Simulation summary

| formula | symmetry | system | method | remark | result | experiment |
|---|---|---|---|---|---|---|
| Ga<sub>2</sub>In<sub>4</sub>TeSe<sub>5</sub> | Cm, #8 | - | PET-OMat-S+D3(BJ) (machine-learned potential) | - | volume 28.6 Å³ per atom | - |
| PdCo | R-3m, #166 | (11-20) surface, 8.0 Å thin film | CHGNet 0.3.0 (machine-learned potential) | - | surface energy 1.20 J/m² | - |
| CoNi3Al4 | P4/mmm | Pt substituting for Ni (next to 8 Al and 6 Ni), under +1.5% of biaxial strain in the (001) plane, 16.7% Pt | PBEsol | - | lattice constant a 4.099 Å; lattice constant c 5.725 Å; mean distance from the doped site to its 14 nearest neighbours 2.698 Å; change in volume per atom 2.326 % | - |
| WNbS<sub>4</sub> | P-6m2, #187 | - | optB88-vdW | - | density of states within about 0.4 eV of the Fermi level 0.365 states/eV per atom | - |
| MgZn2Cd3O6 | Cm | - | PBE+D3 | - | mean electron mass 0.10 electron masses | - |
| MnFeP2Te6 | R3 | sheet, 1 layer | LDA | doubtful | net moment 0.25 μB per atom | - |
| NaOH | Pbcm, #57 | neutral point defect V<sub>H</sub>, 24-site supercell | PBEsol | - | net spin moment of the cell 1 μB; largest spin moment on one atom 0.638 μB | - |
| Be | P63/mmc | - | MACE-MPA-0 (machine-learned potential) | - | volume 7.8 Å³ per atom | volume = 8.11 Å³/atom (diffraction) |